Calculated properties

compound & space group & system & experiment & theory & result \\
\hline
ZrAl3-type Pd3In & I4/mmm & +2% uniaxial strain along [001] & - & LDA+SOC & calculated E$_{g}$ 0.00 eV \\
Ag2ZnSiO4 & Pc & +1% uniaxial strain along [001] & unstrained Ag2ZnSiO4 (Pc): volume = 12.98 Å³/atom (diffraction) & DFT-HSE06 & atomic volume 13.2 Å³/atom \\